{"formula": "Li2HOI", "sg": "#62", "measured": "volume = 19.12 Å³/atom (diffraction)", "xc": "SevenNet-l3i5 (machine-learned potential)", "average volume per atom [Å3/atom]": 19.8}
{"formula": "Cu2ZnSnS4", "sg": "#121", "measured": "Cu2ZnSnS4 (I-4): volume = 20.02 Å³/atom (293 K, diffraction)", "xc": "PET-OMat-S (machine-learned potential)", "average volume per atom [Å3/atom]": 20.3}
{"formula": "ordered Ta0.5Nb0.5Co3", "sg": "#123", "xc": "DFT (LDA)", "average volume per atom [Å3/atom]": 11.3}
{"formula": "CsCl-type ScAg", "measured": "volume = 19.86 Å³/atom (diffraction)", "xc": "MACE-MPA-0 (machine-learned potential)", "average volume per atom [Å3/atom]": 20.4}
{"formula": "CoPdPt2Ge2Si2", "sg": "#107", "case": "+1.5% biaxial strain in the (001) plane", "xc": "DFT-PBEsol", "average volume per atom [Å3/atom]": 14.4}
{"formula": "SrSn2", "sg": "P6/mmm", "xc": "DFT-PBEsol", "average volume per atom [Å3/atom]": 31.9}
{"formula": "AlSc3O6", "sg": "Cm", "xc": "DFT-PBEsol", "average volume per atom [Å3/atom]": 11.2}
{"formula": "HfZr2TiO8", "sg": "Pmm2", "case": "at 2.5 GPa", "xc": "DFT (LDA)", "average volume per atom [Å3/atom]": 10.2}
{"formula": "AlB4N5", "sg": "#42", "xc": "PBE+D3(BJ)", "average volume per atom [Å3/atom]": 10.0}
{"formula": "Na2Co3P2Cl2", "sg": "C2/c", "xc": "PET-OMat-S (machine-learned potential)", "average volume per atom [Å3/atom]": 19.2}
{"formula": "PtNi3Ge4", "sg": "#123", "xc": "DFT-PBEsol", "average volume per atom [Å3/atom]": 13.3}
{"formula": "ordered Mg0.25Cd0.25Hg0.5Te", "sg": "#25", "case": "+0.75% uniaxial strain along [001]", "xc": "DFT-r2SCAN", "average volume per atom [Å3/atom]": 35.1}